First-principles data

With r²SCAN, we obtain for ScNbO4 (Pnc2) a calculated widest gap near the Fermi level of 3.819 eV and a calculated gap between filled and empty levels of 3.819 eV. Experimentally, ScNbO4 (P2/c) has an optical gap of 4.8 eV (from a fit with excitons, not a Tauc plot, at room temperature, by diffuse reflectance, on a powder).
Calculations on a copper atom occupying a mercury lattice site (next to 1 Cl and 1 P) in Hg2PCl2 (C2/m, monoclinic) (1 out of 12) with PBEsol yield a substitution energy of 0.85 eV.
With HSE12s, we obtain for the (001) surface of KNO2 (P21/c) (16.8 Å film) an electron affinity of 1.62 eV.
With HSE06, we obtain for O substituting for N (site 2 of 4) in SnSi2N4 (Cc) (1 in 16) a lattice constant a of 6.568 Å, a lattice constant b of 9.858 Å, a lattice constant c of 5.787 Å, a mean distance from the doped site to its 2 nearest neighbours of 1.705 Å and a change in volume per atom of 0.479 %.
With PBEsol, we obtain for BaCuNiP4 (I-4m2, tetragonal) a calculated band gap of 0.00 eV.
Calculations on CaF2 (P42/mnm) with HSE06 yield a shear modulus (Hill average) of 24.98 GPa, a Young's modulus (Hill average) of 66.68 GPa, an elastic constant C11 of 76.41 GPa, an elastic constant C12 of 63.72 GPa, an elastic constant C13 of 49.36 GPa and an elastic constant C33 of 138.2 GPa. As measured, CaF2 (Fm-3m) has a shear modulus of 42 GPa (polycrystal) and a Young's modulus of 103 GPa.
Calculations on a zirconium atom occupying a tantalum lattice site (site 1 of 3) in Ta5In (C2/m, monoclinic) (1 out of 20) with r²SCAN yield a density of states within about 0.4 eV of the Fermi level of 0.807 states/eV per atom.
Calculations on a tin atom occupying a chromium lattice site in A-site-ordered spinel CuInCr4S8 (1 out of 8) with HISS yield a net spin moment of the cell of 20 μB and a largest spin moment on one atom of 2.970 μB.
With r²SCAN, we obtain for HfSnGe2O8 (Cmmm) a volume of 10.8 Å³ per atom.
With r²SCAN, we obtain for an oxygen atom occupying a nitrogen lattice site (5-fold site) in Ca3MnN3 (Cmcm, orthorhombic) (1 out of 12) a calculated widest gap near the Fermi level of 0.283 eV and a calculated gap between filled and empty levels of 0.283 eV.
With BEEF-vdW, we obtain for a phosphorus atom occupying an oxygen lattice site in RbAgO2 (C2/c, monoclinic) (1 out of 16) a net spin moment of the cell of 1 μB and a largest spin moment on one atom of 0.372 μB.
With PBEsol, we obtain for a neutral Cu vacancy in HfPd2Cu (P4/mmm) (32-atom cell, from the pure elements) a defect formation energy of 0.93 eV.